Computed values

| compound | space group | case | functional | cell volume per atom [Å^3/atom] | experimental value |
|---|---|---|---|---|---|
| KBaLaWO$_6$ | F-43m, No. 216 | - | DFT (r2SCAN) | 16 | - |
| Th3USb5 | P63/mcm | - | r2SCAN+rVV10 | 28 | - |
| Ho$_2$TmNbO$_7$ | Cm, No. 8 | - | DFT (PBE) | 13 | - |
| BaB2O4 | Pnnm | - | DFT (r2SCAN) | 12 | BaB2O4 (R3c): volume 13.66 Å³/atom (163 K, diffraction) |
| NaZnSb | P4/nmm | - | DFT (PBE) | 25 | volume 24.61 Å³/atom (diffraction) |
| ThTiGeO6 | Cm | - | DFT (PBEsol) | 13 | - |
| CaMgCu | Pnma, No. 62 | - | DFT (r2SCAN) | 23 | - |
| Ca$_2$MoN$_3$ | C2/m, No. 12 | - | DFT (PBE) | 17 | - |
| MnVO$_4$ | Imma, No. 74 | - | r2SCAN+U | 11 | - |
| FeScF$_6$ | R-3, No. 148 | - | r2SCAN+U | 14 | - |
| (SCl$_3$)(BCl$_4$) | R3m, No. 160 | - | r2SCAN+rVV10 | 27 | - |
| Pb$_2$OBrCl | Cmme, No. 67 | - | r2SCAN+rVV10 | 26 | - |
| Na$_5$Fe$_2$O$_8$ | Cmm2, No. 35 | - | r2SCAN+U | 14 | - |
| SbPCl4F6 | P4/n | - | r2SCAN+D4 | 19 | - |
| V$_2$CoB$_6$ | P6/mmm, No. 191 | - | DFT (PBE) | 8 | - |
| TlNiO$_3$ | R3, No. 146 | - | DFT (r2SCAN) | 11 | TlNiO3 (P21/c): volume 10.66 Å³/atom (diffraction) |
| PdSi2 | Fm-3m | - | DFT (r2SCAN) | 16 | - |
| Co$_2$S | Fm-3m, No. 225 | - | DFT (PBE) | 11 | - |
| CuGaSiSe4 | I-4 | - | r2SCAN+rVV10 | 22 | - |
| Li$_2$Mn(OH)$_6$ | P31c, No. 159 | - | DFT (r2SCAN) | 7 | - |
| TbMg$_6$Ru | P4/mmm, No. 123 | - | DFT (r2SCAN) | 22 | - |
| beta-LuBO$_3$ | - | - | DFT (r2SCAN) | 11 | volume 11.31 Å³/atom (diffraction) |
| Cr2VSe3 | P63/mcm | - | DFT (r2SCAN) | 19 | - |
| TiAuGa | P6$_3$/mmc, No. 194 | - | DFT (r2SCAN) | 16 | - |
| YNbSe2Br5 | F222 | - | r2SCAN+D4 | 32 | - |
| RbFeF$_4$ | P-62m, No. 189 | - | r2SCAN+U | 16 | RbFeF4 (Pbcm): volume 15.10 Å³/atom (diffraction) |
| Cs$_2$InCrCl$_6$ | Fm-3m, No. 225 | - | r2SCAN+U+rVV10 | 29 | - |
| TaNb$_2$Au$_2$ | I4/mmm, No. 139 | without spin polarization | DFT (r2SCAN) | 18 | - |
| La$_2$Fe$_3$Co$_3$Ge$_2$ | P-4m2, No. 115 | - | DFT (r2SCAN) | 17 | - |
| VCrB$_4$ | P6/mmm, No. 191 | - | DFT (r2SCAN) | 8 | - |
| Pb3Ta4O13 | R3m | - | DFT (PBE) | 15 | - |
| MgSeO$_4$ | Cmcm, No. 63 | - | hybrid DFT (HSE06) | 12 | - |